When SbAlP2 (Cm) is calculated with MACE-MPA-0 (machine-learned potential), the modulus of rigidity (Hill average) is 17.30 GPa, the E_Hill is 45.31 GPa, the Poisson's ratio (Hill) is 0.310, the longitudinal sound velocity vl (polycrystalline) is 4.164 km s⁻¹, the transverse acoustic velocity vT in polycrystalline form is 2.186 km s⁻¹ and the θD^el is 251.8 K.
We ran DFT (r2SCAN) on Be2Cr (Fd-3m) (at 9 GPa) and found that its modulus of rigidity (Hill average) is 206.7 GPa, its E_Hill is 476.1 GPa, its elastic stiffness constant C11 is 524.0 GPa, its elastic stiffness constant C12 is 79.69 GPa and its elastic stiffness constant C44 is 197.1 GPa.
We ran PET-OMAD-S (machine-learned potential) on WTeS6 (R-3, No. 148) and found that its modulus of rigidity (Hill average) is 16.95 GPa, its E_Hill is 46.22 GPa, its elastic stiffness constant C11 is 62.10 GPa, its elastic stiffness constant C12 is 48.49 GPa, its elastic stiffness constant C13 is 46.24 GPa and its elastic stiffness constant C33 is 121.7 GPa.
When Mg2AsI (R3m, No. 160) is calculated with DFT-PBEsol, the modulus of rigidity (Hill average) is 9.26 GPa, the E_Hill is 24.63 GPa, the elastic stiffness constant C11 is 56.72 GPa, the elastic stiffness constant C12 is 31.65 GPa and the elastic stiffness constant C13 is 9.61 GPa.
We ran bond-order (force field) on Cd2SeTe (P3m1, No. 156) and found that its modulus of rigidity (Hill average) is 17.90 GPa, its E_Hill is 47.21 GPa and its relative total energy (R3m phase taken as zero) is 0.24 meV per atom.
We ran PET-MAD-S 1.6 (machine-learned potential) on WTiGe2 (Pmm2) and found that its modulus of rigidity (Hill average) is 62.09 GPa, its E_Hill is 163.6 GPa, its Poisson's ratio (Hill) is 0.317, its longitudinal sound velocity vl (polycrystalline) is 4.816 km s⁻¹, its transverse acoustic velocity vT in polycrystalline form is 2.493 km s⁻¹ and its θD^el is 332.1 K.
We ran SevenNet-0 (machine-learned potential) on Sn2CdZnO4 (P4/mmm, No. 123) and found that its modulus of rigidity (Hill average) is 24.48 GPa, its E_Hill is 68.71 GPa, its elastic stiffness constant C11 is 173.5 GPa, its elastic stiffness constant C12 is 103.7 GPa, its elastic stiffness constant C13 is 95.53 GPa and its elastic stiffness constant C33 is 140.7 GPa.
We ran SevenNet-0 (machine-learned potential) on rock-salt PbSe (Fm-3m) and found that its modulus of rigidity (Hill average) is 18.63 GPa, its E_Hill is 48.59 GPa, its elastic stiffness constant C11 is 97.02 GPa, its elastic stiffness constant C12 is 13.48 GPa, its elastic stiffness constant C44 is 10.10 GPa and its Poisson's ratio (Hill) is 0.304. In experiments on it, the shear modulus is 25.4 GPa, the Young's modulus is 65.2 GPa (rock salt, ultrasonic sound velocity), the C11 is 123.7 GPa (300 K), the C12 is 19.3 GPa (rock salt, 298 K), the C44 is 15.9 GPa (300 K) and the Poisson's ratio is 0.29 (300 K, ultrasonic pulse-echo).
We ran SevenNet-l3i5 (machine-learned potential) on SiGe (Pmm2, No. 25) and found that its modulus of rigidity (Hill average) is 38.95 GPa, its E_Hill is 100.3 GPa, its Poisson's ratio (Hill) is 0.288, its empirical-model Hv is 5.881 GPa, its longitudinal sound velocity vl (polycrystalline) is 5.858 km s⁻¹ and its transverse acoustic velocity vT in polycrystalline form is 3.199 km s⁻¹.
When SnZn2CdO4 (Pm) is calculated with SevenNet-0 (machine-learned potential), the modulus of rigidity (Hill average) is 20.97 GPa, the E_Hill is 57.37 GPa, the Poisson's ratio (Hill) is 0.368, the longitudinal sound velocity vl (polycrystalline) is 4.035 km s⁻¹, the transverse acoustic velocity vT in polycrystalline form is 1.844 km s⁻¹ and the θD^el is 254.7 K.
We ran MACE-MPA-0 (machine-learned potential) on Pb3C2Ge (Cm, No. 8) and found that its modulus of rigidity (Hill average) is 16.14 GPa, its E_Hill is 44.15 GPa, its Poisson's ratio (Hill) is 0.368, its longitudinal sound velocity vl (polycrystalline) is 2.970 km s⁻¹, its transverse acoustic velocity vT in polycrystalline form is 1.357 km s⁻¹ and its θD^el is 160.8 K.
We ran PET-OMat-S+D3(BJ) (machine-learned potential) on wurtzite AlN (P63mc) and found that its modulus of rigidity (Hill average) is 123.5 GPa, its E_Hill is 306.2 GPa, its elastic stiffness constant C11 is 383.7 GPa, its elastic stiffness constant C12 is 131.3 GPa, its elastic stiffness constant C13 is 91.64 GPa and its elastic stiffness constant C33 is 369.0 GPa. In experiments on AlN (P63mc), the shear modulus is 128 GPa (isotropic average), the Young's modulus is 310 GPa (ceramic, 99.8% pure), the C11 is 410 GPa (wurtzite, 300 K), the C12 is 149 GPa (wurtzite, 298 K), the C13 is 99 GPa and the C33 is 389 GPa (wurtzite, 298 K).
We ran PET-OMat-S+D3(BJ) (machine-learned potential) on LuTlPI (R3m, No. 160) and found that its modulus of rigidity (Hill average) is 21.17 GPa, its E_Hill is 50.79 GPa, its elastic stiffness constant C11 is 70.77 GPa, its elastic stiffness constant C12 is 15.92 GPa, its elastic stiffness constant C13 is 10.76 GPa and its elastic stiffness constant C33 is 44.53 GPa.
When GaAlBN3 (P3m1) is calculated with MACE-MPA-0 (machine-learned potential), the modulus of rigidity (Hill average) is 57.17 GPa, the E_Hill is 156.5 GPa, the elastic stiffness constant C11 is 255.8 GPa, the elastic stiffness constant C12 is 216.6 GPa, the elastic stiffness constant C13 is 94.60 GPa and the elastic stiffness constant C33 is 471.0 GPa.
When cubic potassium cadmium fluoride is calculated with DFT-PBEsol, the modulus of rigidity (Hill average) is 22.14 GPa, the E_Hill is 59.41 GPa, the elastic stiffness constant C11 is 120.1 GPa, the elastic stiffness constant C12 is 33.53 GPa, the elastic stiffness constant C44 is 13.64 GPa and the Poisson's ratio (Hill) is 0.341.
When Se (selenium) (P3121, No. 152) is calculated with PBE+D3, the modulus of rigidity (Hill average) is 16.07 GPa, the E_Hill is 38.92 GPa, the elastic stiffness constant C11 is 29.86 GPa, the elastic stiffness constant C12 is 8.02 GPa and the elastic stiffness constant C13 is 18.92 GPa. When Se (P3121) is measured, the shear modulus is 9 GPa, the Young's modulus is 23.4 GPa (trigonal, isotropic value calculated from elastic data), the C11 is 19.8 GPa (at room temperature, on a single crystal), the C12 is 7.1 GPa (hexagonal, single crystal, 300 K) and the C13 is 20.2 GPa (single crystal).
When YInN2 (P3m1, No. 156) is calculated with DFT (LDA), the modulus of rigidity (Hill average) is 33.38 GPa, the E_Hill is 91.22 GPa, the elastic stiffness constant C11 is 203.9 GPa, the elastic stiffness constant C12 is 118.8 GPa and the elastic stiffness constant C13 is 108.2 GPa.
When Ga2CO (P3m1) is calculated with SevenNet-l3i5 (machine-learned potential), the modulus of rigidity (Hill average) is 53.53 GPa, the E_Hill is 141.7 GPa, the elastic stiffness constant C11 is 240.1 GPa, the elastic stiffness constant C12 is 136.2 GPa, the elastic stiffness constant C13 is 79.74 GPa and the elastic stiffness constant C33 is 171.8 GPa.
We ran MACE-MPA-0 (machine-learned potential) on Ni3Cu3Sn2 (Pm, No. 6) and found that its modulus of rigidity (Hill average) is 48.05 GPa and its E_Hill is 128.5 GPa.
We ran DFT (r2SCAN) on Sn2CO6 (C2, No. 5) and found that its modulus of rigidity (Hill average) is 17.53 GPa, its E_Hill is 44.20 GPa, its Poisson's ratio (Hill) is 0.261, its longitudinal sound velocity vl (polycrystalline) is 3.188 km s⁻¹ and its transverse acoustic velocity vT in polycrystalline form is 1.814 km s⁻¹.
We ran DFT (LDA) on ZnSiO3 (zinc metasilicate) (C2/m, No. 12) and found that its modulus of rigidity (Hill average) is 59.47 GPa, its E_Hill is 161.8 GPa, its Poisson's ratio (Hill) is 0.360, its longitudinal sound velocity vl (polycrystalline) is 7.286 km s⁻¹ and its transverse acoustic velocity vT in polycrystalline form is 3.408 km s⁻¹.
When Sc2YN3 (Immm) is calculated with DFT-PBE, the modulus of rigidity (Hill average) is 136.1 GPa, the E_Hill is 326.4 GPa, the Poisson's ratio (Hill) is 0.200, the longitudinal sound velocity vl (polycrystalline) is 8.655 km s⁻¹, the transverse acoustic velocity vT in polycrystalline form is 5.303 km s⁻¹ and the θD^el is 748.4 K.
We ran MACE-MPA-0 (machine-learned potential) on Sc5Al3N8 (P-6m2, No. 187) and found that its modulus of rigidity (Hill average) is 74.48 GPa, its E_Hill is 194.9 GPa, its Poisson's ratio (Hill) is 0.309, its longitudinal sound velocity vl (polycrystalline) is 8.701 km s⁻¹, its transverse acoustic velocity vT in polycrystalline form is 4.578 km s⁻¹ and its θD^el is 662.0 K.
We ran PET-OMat-S (machine-learned potential) on MoTi3Nb2N6 (P4/mmm) and found that its modulus of rigidity (Hill average) is 71.10 GPa, its E_Hill is 196.5 GPa, its elastic stiffness constant C11 is 424.0 GPa, its elastic stiffness constant C12 is 274.4 GPa, its elastic stiffness constant C13 is 139.9 GPa and its elastic stiffness constant C33 is 533.4 GPa.
We ran PBE+D3(BJ) on Mg2PCl (R3m, No. 160) and found that its modulus of rigidity (Hill average) is 11.57 GPa, its E_Hill is 31.24 GPa, its elastic stiffness constant C11 is 77.02 GPa, its elastic stiffness constant C12 is 45.80 GPa and its elastic stiffness constant C13 is 19.17 GPa.
When ZrSeS (P-3m1, No. 164) is calculated with PBE+D3(BJ), the modulus of rigidity (Hill average) is 26.28 GPa, the E_Hill is 63.77 GPa, the elastic stiffness constant C11 is 117.9 GPa, the elastic stiffness constant C12 is 22.25 GPa, the elastic stiffness constant C13 is 10.18 GPa and the elastic stiffness constant C33 is 47.54 GPa.
We ran PET-OMat-S (machine-learned potential) on L12 Ni3Ge and found that its modulus of rigidity (Hill average) is 87.77 GPa, its E_Hill is 228.1 GPa, its elastic stiffness constant C11 is 275.0 GPa, its elastic stiffness constant C12 is 147.1 GPa, its elastic stiffness constant C44 is 108.5 GPa and its Poisson's ratio (Hill) is 0.300. Measurements on Ni3Ge (Pm-3m) find a C11 of 263 GPa (single crystal), a C12 of 143 GPa (L12) and a C44 of 103 GPa (single crystal).
When Ta2NbMoC4 (C2/m, No. 12) is calculated with MACE-MPA-0 (machine-learned potential), the modulus of rigidity (Hill average) is 187.1 GPa, the E_Hill is 477.4 GPa, the Poisson's ratio (Hill) is 0.276, the longitudinal sound velocity vl (polycrystalline) is 7.360 km s⁻¹, the transverse acoustic velocity vT in polycrystalline form is 4.096 km s⁻¹ and the θD^el is 608.0 K.
We ran MACE-MPA-0 (machine-learned potential) on Heusler Co2MnGa (Fm-3m, No. 225) and found that its modulus of rigidity (Hill average) is 93.36 GPa, its E_Hill is 236.9 GPa, its elastic stiffness constant C11 is 234.0 GPa, its elastic stiffness constant C12 is 138.8 GPa, its elastic stiffness constant C44 is 146.2 GPa and its Poisson's ratio (Hill) is 0.269.
We ran PET-OMAD-S (machine-learned potential) on Al3P2As (P3m1) and found that its modulus of rigidity (Hill average) is 40.09 GPa, its E_Hill is 102.7 GPa, its elastic stiffness constant C11 is 140.3 GPa, its elastic stiffness constant C12 is 52.10 GPa, its elastic stiffness constant C13 is 42.14 GPa and its elastic stiffness constant C33 is 147.6 GPa.
We ran DFT-PBE on RuAl2 (I4/mmm) and found that its modulus of rigidity (Hill average) is 120.4 GPa, its E_Hill is 290.8 GPa, its elastic stiffness constant C11 is 287.5 GPa, its elastic stiffness constant C12 is 106.4 GPa, its elastic stiffness constant C13 is 108.4 GPa and its elastic stiffness constant C33 is 269.8 GPa.
When Mg3Zn2O5 (R-3m, No. 166) is calculated with rigid-ion Morse (force field), the modulus of rigidity (Hill average) is 105.4 GPa, the E_Hill is 263.8 GPa, the elastic stiffness constant C11 is 320.4 GPa, the elastic stiffness constant C12 is 107.7 GPa, the elastic stiffness constant C13 is 101.8 GPa and the elastic stiffness constant C33 is 326.5 GPa.